ordered CuS0.5Te0.5 (space group Cm, No. 8) by DFT-LDA => density of states within about 0.4 eV of the Fermi energy 0.719 states/eV per atom
Cs2SnSe3 (space group C2/m, No. 12) by PBE0 => calculated minimum vertical band gap 3.485 eV
Li2ZrTeO6 (space group R3, No. 146), +1.6% biaxial strain in the (0001) plane, other dimensions held by LDA+SOC => electron band mass 0.78 m_0
BeZnSnGeP4 (space group I-4, No. 82), +0.75% shear strain between [001] and [110] by GGA-PBEsol => electron band mass 0.45 m_0
Ru3Se4, sheet by PW91 => calculated band gap 0.00 eV
B1 zinc(II) oxide by rigid-ion Morse (force field) (remark: doubtful: it includes the strain energy of another functional's geometry) => E − EWZ -26.46 meV per atom
BaTiSi3O9 (space group P-6c2) by GGA-PBE => volume 13.8 Å3/atom [lab value: volume 13.31 Å³/atom (diffraction)]
Hf3ZrSe4Te4, sheet, -3% biaxial strain in its plane by GGA-PBE => E(ε) − E(0) 19.09 meV per atom, mean normal membrane stress (tension positive) -2.492 N/m
FeGa2Te4 (space group P-42m, No. 111), +3% biaxial strain in the (001) plane, other dimensions held by GGA-PBEsol (remark: not the ground state) => total magnetic moment per atom 0.56 μB per atom
ordered CdS0.5Se0.5 (space group P-4m2, No. 115), +2% uniaxial strain along [100] by GGA-PBE (remark: without LO-TO splitting) => top zone-centre optical mode 233 cm⁻¹
SnWO5 (space group Pmc2_1, No. 26), -1% uniaxial strain along [001] by HSE06@PBE => calculated band gap 3.34 eV
corundum-type gallium(III) oxide by GFN1-xTB (tight binding) (remark: without LO-TO splitting) => top zone-centre optical mode 537 cm⁻¹ [lab value: Ga2O3 (corundum, R-3c): highest zone-centre phonon 686.7 cm⁻¹ (film, Raman scattering)]
ZrSnS2Se2 (space group P3m1, No. 156) by LAK (remark: doubtful: it includes the strain energy of another functional's geometry) => E_form -1.03 eV per atom
α-sodium metaaluminate by GGA-PBEsol => volume 9.5 Å3/atom
cubic tin(II) telluride, +2.25% biaxial strain in the (0001) plane, other dimensions held by GGA-PBEsol => mean nearest-neighbor separation 3.177 Å, minimum first-shell coordination distance d_min of Te 3.177 Å, longest Te bond length in the first coordination shell 3.206 Å
Ge2Ga2Se5 (space group P-3m1) by SCAN => calculated band gap 0.00 eV
Sr2HfZrO6 (space group Fm-3m, No. 225) by GGA-PBEsol => mass density 6.432 g/cm³, mean nearest-neighbor separation 2.226 Å, lattice parameter a 8.236 Å, smallest separation between any zirconium atom and another atom 2.065 Å
palladium chloride (space group C2/m, No. 12) by rev-vdW-DF2 => average Pd-site bond length (4 nearest neighbors) 2.322 Å
nickel(II) orthosilicate (space group Fd-3m, No. 227), -2.4% biaxial strain in the (111) plane by AM05 => total magnetic moment per atom 0.57 μB per atom
Ge4NH4Cl, 2D sheet by HSE06@PBE => calculated band gap 2.10 eV
ordered Mg0.5Zn0.5O (space group R-3m, No. 166) by PW91 => total-energy difference E − E_C2 -43.59 meV per atom
Ba2ZrPbO6 (space group P4/mmm, No. 123) by MACE-MPA-0 (machine-learned potential) (remark: without LO-TO splitting) => top zone-centre optical mode 634 cm⁻¹
GeSi2O6 (space group C2, No. 5), -3% uniaxial strain along [100] by GGA-PBEsol (remark: doubtful) => harmonic mean of the directional hole effective masses 4.342 m_0
GaAl2P3 (space group C222, No. 21), -2% biaxial strain in the (010) plane by PET-MAD-S 1.6+D3(BJ) (machine-learned potential) => volume 19.7 Å3/atom